Compound & Space group & System & experimental value & Functional & Remark & Result \\
\hline
GaAl3P3As & Pmm2 & - & - & PBEsol & - & energy of formation -0.5 eV per atom \\
Al3GaTeSe2S & Pm & - & - & HSE06+D3(BJ) & - & volume 25 Å³ per atom \\
tetragonal MgIrCu2 & P4/mmm & - & - & SCAN & - & density of states within about 0.2 eV of the Fermi level 0.481 states/eV per atom; mean Fermi velocity 5.621 10⁵ m/s \\
rock-salt MgSe & Fm-3m & uniaxial [111] strain of -1% & - & HSE06 & without LO-TO splitting & top optical phonon 186 cm⁻¹ \\
tetragonal GaAl2N3 & I-4m2 & under uniaxial strain of +2.4% in the [100] direction, other dimensions fixed & GaAl2N3 (alloy, P63mc): band gap = 4.87 eV (film, optical transmittance and reflectance) & B3LYP & - & calculated smallest direct gap 4.804 eV \\
rhombohedral NbHfCN & R3m & - & - & TM & - & energy of formation -1.2 eV per atom \\
orthorhombic Co9Al2Ga & Immm & - & - & PBEsol & - & energy of mixing from Co3Al and Co3Ga in the Fm-3m structure -1.226 meV/atom; Poisson's ratio (Hill average) 0.345; longitudinal speed of sound in a polycrystal 6.046 km/s; transverse speed of sound in a polycrystal 2.938 km/s; elastic Debye temperature 441.9 K \\
tetragonal Hf3Rh2Cu & P4/mmm & fixed Hf3Co2Cu cell & - & HSE06 & - & density of states within about 0.2 eV of the Fermi level 0.558 states/eV per atom \\
orthorhombic CoCuAl2 & Imm2 & - & - & HSE06 & - & density of states within about 0.2 eV of the Fermi level 0.219 states/eV per atom; mean Fermi velocity 7.362 10⁵ m/s \\
tetragonal Ta5Mo3 & P4/mmm & - & - & PBEsol & - & resistivity at 300 K 9 μΩ cm \\
hexagonal diamond Si & P63/mmc & -1% uniaxial strain along [0001] & unstrained Si (Fd-3m): volume = 20.02 Å³/atom (298 K, diffraction) & PET-MAD-S 1.6 (machine-learned potential) & - & volume 20 Å³ per atom \\
trigonal In6N5P & P31m & - & - & PBEsol & - & volume 17 Å³ per atom \\
rhombohedral In4NAs2Sb & R3m & - & - & PBEsol & - & density of states within about 0.2 eV of the Fermi level 0.118 states/eV per atom \\
tetragonal CaPd2Zn2 & I4/mmm & - & - & PBEsol & - & elastic constant C33 133.5 GPa; elastic constant C44 24.46 GPa; Poisson's ratio (Hill average) 0.398; longitudinal speed of sound in a polycrystal 3.993 km/s; transverse speed of sound in a polycrystal 1.646 km/s; elastic Debye temperature 210.6 K \\
Hf4PbGe & I422 & - & - & optB88-vdW & - & energy of formation -0.2 eV per atom \\
tetragonal CaPb2SnTe4 & P4/mmm & (001) biaxial strain, ε = -2.4% & - & PBEsol & - & lowest optical phonon at the zone centre (negative if imaginary) 24.48 cm⁻¹ \\
monoclinic CaMgSi2Ge & Pm & - & - & HSE06 & - & calculated band gap 0.0 eV \\
LuAl2N3 & Imm2 & - & - & SevenNet-0+D3(BJ) (machine-learned potential) & - & volume 12 Å³ per atom \\
orthorhombic BaPb2F6 & Immm & 2.5 GPa & - & r2SCAN & - & volume 18 Å³ per atom \\
TiMoCN & Pmm2 & - & - & PBEsol & - & lowest optical phonon at the zone centre (negative if imaginary) 224.4 cm⁻¹; electron-phonon coupling constant λ 0.660; electrons' mean free path at 300 K 2.990 nm \\
SbRh3 & Pm-3m & - & - & PBEsol & - & electron-phonon coupling constant λ 0.188; electrons' mean free path at 300 K 9.172 nm \\
monoclinic Sb2Se2Te & Cm & - & - & HISS & - & calculated band gap 0.7 eV \\
orthorhombic V2MoO8 & Cmm2 & (001) biaxial strain, ε = +2% & - & r2SCAN & without LO-TO splitting & top optical phonon 976 cm⁻¹ \\
fluorite-type SrCl2 & - & +2.4% biaxial (111) strain at constant perpendicular cell length & - & r2SCAN & - & mean distance to the nearest neighbour 3.042 Å; shortest distance from Cl to its first shell of neighbours 3.042 Å; longest distance from Cl to its first shell of neighbours 3.088 Å \\
tetragonal Ti3FeRh2 & P4/mmm & - & - & PET-OMat-S (machine-learned potential) & - & elastic constant C44 56.82 GPa; Poisson's ratio (Hill average) 0.350; longitudinal speed of sound in a polycrystal 5.756 km/s; transverse speed of sound in a polycrystal 2.766 km/s; elastic Debye temperature 381.5 K \\
orthorhombic CaO2 & Immm & - & - & PBEsol & without LO-TO splitting & top optical phonon 906 cm⁻¹ \\
Ta2CrIr & P4/mmm & - & - & HISS & - & volume 15 Å³ per atom \\
cubic Ti2PdAg & Fm-3m & fixed Sc2PdAg cell & - & r2SCAN & - & density of states within about 0.2 eV of the Fermi level 0.942 states/eV per atom; mean Fermi velocity 3.331 10⁵ m/s; spin polarisation near the Fermi level 24.65 %; largest spin moment on one atom 0.980 μB \\
trigonal CaMg2As2O8 & P-3 & fixed CaMg2P2O8 cell & - & PBEsol & - & lowest optical phonon at the zone centre (negative if imaginary) -96.03 cm⁻¹; mean electronic relative permittivity 2.810; long-wavelength refractive index (mean over directions) 1.676; birefringence (extraordinary less ordinary index) -0.002 \\
tetragonal Ti2Mo & I4/mmm & - & - & OFR2 & - & density of states within about 0.2 eV of the Fermi level 1.614 states/eV per atom; mean Fermi velocity 2.642 10⁵ m/s \\
orthorhombic ZrSi2C3 & Pmm2 & - & - & MS-B86bl & - & energy of formation 0.0 eV per atom \\
tetragonal BaAgZnAs2 & I-4m2 & - & - & PBEsol & - & volume 22 Å³ per atom \\